Calculated properties

- Y4ThN5 (I4/m): r2SCAN+rVV10 cell volume per atom 15 Å³ per atom
- TmAuSn (F-43m): DFT-r2SCAN cell volume per atom 24 Å³ per atom; vs experimental value: volume = 23.86 Å³/atom (diffraction)
- CaGaP (Pnma): DFT-r2SCAN cell volume per atom 22 Å³ per atom
- α-ThSi2-type LaSi2 (I41/amd), no spin: DFT-r2SCAN cell volume per atom 22 Å³ per atom
- Hf2Te (P4/nmm): r2SCAN+rVV10 cell volume per atom 24 Å³ per atom
- double perovskite Sr2MgTeO6 (I4/m): r2SCAN+rVV10 cell volume per atom 12 Å³ per atom
- SrYCuS3 (Cmcm): DFT-HSE06 cell volume per atom 22 Å³ per atom
- Ba8Ag7PbTe8F8 (I-4m2): r2SCAN+rVV10 cell volume per atom 25 Å³ per atom